compound, symmetry, system, theory, remark, result, observed
a free-standing (-101) film of 8 cation layers cut from monoclinic (P21/c) HfO2, -, with 1 H2O taken up on each face per 35 Å² cell, r2SCAN+rVV10, not checked against measurements, E_rel w.r.t. monoclinic P21/c bulk and H2O(g) at 0 K 254.3 meV per cation, -
Ru2NbAl, Fm-3m, -, DFT (r2SCAN), -, lattice parameter a 6.154 Å, "a = 6.15 Å (295 K, powder X-ray diffraction)"
BCl3 adsorbate on non-crystalline SiO2 with an areal density of 4.1 OH groups per nm², -, "coverage 0.69 per nm², intact", r2SCAN+rVV10, "one small patch, and a learned potential made the glass; the surface is metastable, as it has a lower form", "Q_Bader(adsorbate), net 0.01 e; VL shift upon adsorption 0.62 eV", -
gas-phase dissociative electron attachment e⁻ + AlMeBr → AlMe + Br⁻, -, -, B2GP-PLYP-D3(BJ)//ωB97X-D3(BJ), not checked against measurements, thermodynamic energy threshold E_thr at 0 K -0.27 eV, -
amorphous InGaZnO4 (cooled at 3 K/ps), -, "17 O atoms (those within 4 Å of the defect) at an O vacancy holding two H (charge 0; as two H on metals; the missing O was bonded to 3 Ga; nearest metals Ga at 1.6 Å, Ga at 2.1 Å, Ga at 2.8 Å, Ga at 2.9 Å and Zn at 3.3 Å)", DFT (r2SCAN), not checked against measurements; a learned potential made the glass; includes a lasting rearrangement of the glass, site-averaged initial-state O 1s CLBE shift relative to the same sites without the defect -0.13 eV, -
"e + Ni(CO)(PF3) → PF3 + Ni(CO)+ + 2e (dissociative ionization, gas phase)", -, -, r2SCAN-D4//ωB97X-D3(BJ), not checked against measurements, thermodynamic energy threshold E_thr at 0 K 9.95 eV, -
O vacancy near the amorphous ZrO2/amorphous Al2O3 interface, -, "3.0 Å into the amorphous Al2O3 from interface 1, at a site bonded to 3 Al, Fermi level at the VBM of amorphous ZrO2, against O2 molecules", HISS, one site in one model; not converged with the cell's size; a lower structure may be missing; not checked against measurements, E_form(q = +2) -3.44 eV, -
"silicon (100) surface, 2×1 dimer reconstruction, with one hydrogen atom on each dimer atom", -, "reaction Si-H* + Mo(MeCp)(CO)2(NO) → Si-Mo(CO)2(NO)* + MeCpH (Mo(MeCp)(CO)2(NO) = dicarbonyl(methylcyclopentadienyl)(nitrosyl)molybdenum), 1.18 nm² cell, gas at 10 Pa", transition-state theory on optB88-vdW//r2SCAN+rVV10, r2SCAN+rVV10 missed its lab check on sticking probabilities; with estimated vibrations, "log10 of the net rate per site in s⁻¹ at 150 °C, for this reaction in the absence of competing ones -17.9; log10 of the net rate per site in s⁻¹ at 250 °C, for this reaction in the absence of competing ones -14.7; log10 of the net rate per site in s⁻¹ at 350 °C, for this reaction in the absence of competing ones -12.5; log10 of the net rate per site in s⁻¹ at 450 °C, for this reaction in the absence of competing ones -10.9", -
sublimation 1/2 Rh2(cod)2Cl2(s) → RhC8ClH12(g), -, "molecular crystal, space group P21/c, 4 formula units per primitive cell", r2SCAN-D4//rev-vdW-DF2, the same calculation in rev-vdW-DF2 missed its lab check on differences between like compounds, vibrationless sublimation energy Δ_subE at 0 K 183.5 kJ mol⁻¹; ΔH_sub(298 K) estimated as ΔE_static − 2RT 178.6 kJ mol⁻¹, -
cubic Ag, Fm-3m, Fe replacing Ag at the coherent twin interface with (111) twin plane, DFT (r2SCAN), an electronic state is unsure, μ(Fe) at the nearest site to the fault plane 3.16 μB; magnetic moment of the iron atom at a site remote from the fault plane 3.15 μB, -
β-Si3N4, -, "B substitutional on Si paired with a Si-on-N antisite, charge +2, on the N site with 3 Si at 1.73 Å", DFT (r2SCAN), such values missed their lab check; the frozen core may make Si's shifts 10 to 20% too large, "ΔE_B(Si 2p) w.r.t. perfect bulk (initial-state approx., 1 atom, 3.2 Å from defect center) 0.99 eV; initial-state Si 2p core-level binding-energy shift relative to the perfect crystal (single atom 3.4 Å from the defect center, lower value of the 2 inequivalent sites at that distance) 0.81 eV; initial-state Si 2p core-level binding energy shift relative to the pristine crystal for an atom 3.4 Å from the defect center (higher value of 2 inequivalent site types at that distance) 0.93 eV; initial-state Si 2p core-level binding-energy shift relative to the perfect crystal (single atom 3.8 Å from the defect center, lower value of the 2 inequivalent sites at that distance) 1.33 eV; initial-state Si 2p core-level binding energy shift relative to the pristine crystal for an atom 3.8 Å from the defect center (higher value of 2 inequivalent site types at that distance) 1.41 eV", -
amorphous Ga-Zn mixed oxide with a molar Ga-to-Zn ratio of 1:2, -, "H atom (neighbours Zn at 1.60 Å (which has 3 O), Zn at 1.64 Å (2 O); nearest O at 2.41 and 2.91 Å) at interstitial H (charge -1; as H on metal; nearest metals Zn at 1.6 Å, Zn at 1.6 Å, Zn at 2.6 Å, Zn at 2.8 Å and Zn at 3.5 Å)", HSE06 on r2SCAN geometries, "such values missed their lab check, which had only other elements; a learned potential made the glass; usually not the lowest form at this charge; includes a lasting rearrangement of the glass", quadrupolar coupling C_Q(²H) 0.059 MHz; electric-field-gradient (EFG) asymmetry η 0.87, -
gas-phase reaction Al(C2H5)2(dmap) → Al(CH3N(CH3)CHCH(CH3)O)(C2H5) + C2H6, -, dmap: 1-dimethylamino-2-propoxide, r2SCAN-D4//PBE0-D3(BJ), not checked against measurements, enthalpy change for the reaction at 298 K 152.8 kJ mol⁻¹, -
aqueous cleavage of the Si-Si bond of SiH2-SiH2 in the ring SiH2(SiH2)3 (a cluster model of amorphous silicon) by F⁻, -, "3 further explicit waters, etchant at 1 mol/L, associative path", DLPNO-CCSD(T)/CBS//B3LYP-D4 plus ωB97M-V/SMD solvation, this method missed its lab check; the change with temperature is unreliable, log10 of the reaction rate per bond in 1/s from the Eyring equation at 80 °C with 1 M etchant 2.4, -
"CH3/δ-Ni2Si(100), Ni-terminated surface (lattice constants c > a > b)", -, 1.05 nm² cell, RPBE//rev-vdW-DF2, not checked against measurements; the surface itself rearranges, "E_ads per adsorbate at 11.5 nm⁻² (average, negative = bound) -0.79 eV", -
gaseous SnH3Et, -, name: ethyltrihydridotin, B2GP-PLYP-D3(BJ)//ωB97X-D3(BJ), not checked against measurements, IE_v 9.95 eV; adiabatic ionization potential (cation consists of loosely bound fragments) 8.44 eV, -
zinc-blende GaSb, F-43m, -, DFT-PBEsol, the host's gap nearly or wholly closes in this functional, Sb–Ga bond-stretching force constant (4 nearest Ga neighbours) 5.1 eV/Å², -
an O vacancy holding two H in amorphous In-Ga oxide (In:Ga = 1:2), -, mean over sites, DD-PBE0, a learned potential made the glass; not checked against measurements, "(2+/0) CTL below the CBM 0.06 eV; position of the +2/0 charge-state transition below the conduction band bottom, once each charge state has taken any downhill hop 0.11 eV", -
N on O's site in amorphous In-Ga-Zn oxide (In:Ga:Zn = 5:1:3), -, "at an O site originally bonded to Zn at 2.10 Å, In at 2.10 Å, In at 2.12 Å, In at 2.33 Å, Fermi level at the conduction band minimum, against ½N2 and ½O2", DFT (r2SCAN), "a learned potential made the glass; not checked against measurements, and a related check on crystals missed; one site in one model", "E_form, charge state +1 5.90 eV; E_form, charge state -1 4.33 eV", -
wurtzite AlN with 16.7% Ca and 16.7% Hf on the cation sublattice, -, "(0001) film at +2% biaxial strain, one quasi-random Al32Ca8Hf8N48 cell", DFT (r2SCAN), the same calculation in r2SCAN+rVV10 missed its lab check, ion-clamped dielectric constant perpendicular to c 4.95; ε_∞ parallel to c 5.13, -
amorphous indium gallium zinc oxide with an atomic ratio of In:Ga:Zn = 1:3:6, -, "O atom (bonded to 1 Ga and 3 Zn; 3.18 Å from the defect) at an O vacancy holding one H (charge +1; as H on metal; the missing O was bonded to 1 Ga and 3 Zn; nearest metals Ga at 1.7 Å, Zn at 2.1 Å, Zn at 2.4 Å, Zn at 2.8 Å and Zn at 3.3 Å)", LAK on r2SCAN geometries, such values missed their lab check; a learned potential made the glass, ¹⁷O quadrupolar coupling constant C_Q -2.94 MHz, -
the gas-phase dissociation HCHO⁺ → CH2 + O⁺, -, -, ωB97M-V//ωB97X-D3(BJ), "not checked against measurements; unsure, as CCSD(T) disagrees", dissociation energy at 0 K 10.74 eV, -
gas-phase dissociative ionization e⁻ + Zr(NMe2) → Zr⁺ + NMe2 + 2 e⁻, -, -, r2SCAN-D4//ωB97X-D3(BJ), not checked against measurements; a ground state's spin is unsure; an atom's spin-orbit lowering may be too small, thermodynamic energy threshold E_thr at 0 K 9.77 eV, -
gas-phase dissociation ZnMe(CH2tBu)⁺ → ZnMe + CH2tBu⁺ (rearranged), -, -, ωB97M-V//ωB97X-D3(BJ), not checked against measurements, dissociation energy at 0 K 1.09 eV, -